DFT results

MACE-MPA-0 (machine-learned potential) run on Rb2KAu3Bi2 (R-3m) (remark: without LO-TO splitting) finished: highest zone-center phonon frequency = 153 cm⁻¹
HSE06 run on CsC2O2 (C2/m) finished: calculated smallest direct gap = 4.292 eV
PBEsol run on Ta2W4Mo (R-3m), +0.8% uniaxial strain along [0001] finished: lowest optical phonon at the zone centre (negative if imaginary) = 131.8 cm⁻¹
r2SCAN+rVV10 run on Fr2Rb2CuAg3Te4 (Cm) finished: mean electron effective mass = 0.11 electron masses
PET-OMAD-S (machine-learned potential) run on ordered Sc0.5In0.25Al0.25N (P2/m) (remark: without LO-TO splitting) finished: highest zone-center phonon frequency = 671 cm⁻¹
r2SCAN run on BaAu2GaGe (I-4m2), -2.25% biaxial strain in the (110) plane finished: lattice constant a = 4.650 Å, lattice constant c = 10.60 Å, density = 9.780 g/cm³, mean distance to the nearest neighbour = 2.798 Å, shortest distance from Ge to its first shell of neighbours = 2.622 Å, longest distance from Ge to its first shell of neighbours = 2.622 Å
r2SCAN run on Ga4SnO8 (C2/m) (remark: doubtful) finished: hole mass (harmonic mean over directions) = 2.945 m_e
PBEsol run on Co6N (P-31m) finished: transverse speed of sound in a polycrystal = 3.338 km/s, elastic Debye temperature = 519.9 K
r2SCAN run on fcc palladium, +2.4% uniaxial strain along [110] finished: volume = 15 Å³ per atom [lab value: unstrained Pd (Fm-3m): volume = 14.71 Å³/atom (diffraction)]
PBEsol+SOC run on RaSrSTe (R3m) finished: calculated smallest direct gap = 1.928 eV
PBEsol run on Sc2Pt2Ni2ZnIn (P-4m2) finished: density of states within about 0.4 eV of the Fermi level = 0.590 states/eV per atom, highest zone-centre vibration of the computed cell = 282.4 cm⁻¹
r2SCAN run on SrCdSbH (P3m1), on the lattice of SrZnSbH finished: mean distance to the nearest neighbour = 2.250 Å, mean distance from the Cd site to its first shell of neighbours = 1.863 Å
MS1 run on MnPb2 (I4/mcm) finished: net magnetic moment = 0.0 μB per atom
BEEF-vdW run on Hf2SnS3Se3 (P3m1), +3% biaxial strain in the (0001) plane finished: energy relative to the unstrained cell = 17.75 meV/atom, mean in-plane stress, positive in tension = 3.474 GPa
r2SCAN run on MoCu (P2_1/m) finished: calculated band gap = 0.0 eV
PET-MAD-S 1.6 (machine-learned potential) run on TiMo2Si2C5 (P3m1) finished: shear modulus (Hill average) = 83.06 GPa, Young's modulus (Hill average) = 219.1 GPa, elastic constant C11 = 328.3 GPa, elastic constant C12 = 114.0 GPa, elastic constant C13 = 129.4 GPa, elastic constant C33 = 430.5 GPa
r2SCAN run on copper scandium oxide (C2/m) finished: shear modulus (Hill average) = 48.03 GPa, Young's modulus (Hill average) = 130.1 GPa, highest zone-centre vibration of the computed cell = 700.8 cm⁻¹, Poisson's ratio (Hill average) = 0.355, longitudinal speed of sound in a polycrystal = 6.847 km/s, transverse speed of sound in a polycrystal = 3.250 km/s
PBEsol run on SrIn2H2 (P-3m1) finished: elastic constant C33 = 46.89 GPa, elastic constant C44 = 29.25 GPa, Drude plasma energy (mean over directions) = 1.538 eV, Drude plasma energy (in the basal plane) = 1.559 eV, resistivity times mean free path, ρλ (mean over directions) = 123.1 10⁻¹⁶ Ω m², resistivity times mean free path, ρλ (in the basal plane) = 131.3 10⁻¹⁶ Ω m²
LDA run on stannite CZGeS (I-42m) finished: volume = 18 Å³ per atom
HSE06+D3 run on In2TeSe (Cm) finished: energy of mixing from InSe and InTe in the R3m structure = 7.773 meV/atom
MACE-MPA-0 (machine-learned potential) run on V2TiSiC4 (P3m1), +0.75% uniaxial strain along [0001] finished: energy relative to the unstrained cell = 0.364 meV/atom, uniaxial stress, positive in tension = 1.321 GPa
PBEsol+DMFT run on Na2CoSnI6 (R3) (remark: doubtful: the run may have ended in a false, metastable or unconverged electronic or spin state) finished: largest lasting moment of a d shell in the paramagnet = 2.966 μB, largest instantaneous moment of a d shell = 2.980 μB
TM run on LaAgGa2Al (I-4m2) finished: volume = 20 Å³ per atom
M05-2X run on Cu2CdSiS4 (Pmn2_1), -1.5% uniaxial strain along [010] finished: calculated smallest direct gap = 5.031 eV [lab value: unstrained Cu2CdSiS4 (Pmn21): band gap = 2.52 eV (powder, UV/Vis/NIR diffuse reflectance)]